Simulation summary

compound, symmetry, method, volume per atom [Å3/atom], measured
orthorhombic CuO3Sr2, #71, DFT-r2SCAN, 14, volume = 14.54 Å³/atom (diffraction)
triclinic F6NbSn, #2, HSE06+D3, 17, -
orthorhombic Ga2MgO6Sn, #33, DFT-r2SCAN, 11, -
triclinic MnRu3Si4, #1, DFT-r2SCAN, 13, -
monoclinic B5BaNO7, #4, r²SCANh, 8, -
tetragonal Al16Fe4HfNb3, #123, DFT-r2SCAN, 15, -
triclinic Se5SiV2, #1, r²SCAN+rVV10, 23, -
LiV2Mn6Ru16Al6Si, Fm-3m, DFT-r2SCAN, 13, -
orthorhombic AsTeZr, #71, r²SCAN+rVV10, 23, -
FeGeTe3, Pca21, r²SCAN+rVV10, 24, -
cubic ordered Hf0.75Ti0.25C, #221, DFT-r2SCAN, 12, -
LuThO3F, R-3m, DFT-r2SCAN, 14, -
monoclinic ordered Sn0.125Ge0.875P2, #6, DFT-r2SCAN, 23, -
monoclinic AlAsCaO5, #15, r²SCAN+rVV10, 11, -
monoclinic BiCl6Ga, #8, rev-vdW-DF2, 30, -
NbSe, P21/m, r²SCAN+rVV10, 20, -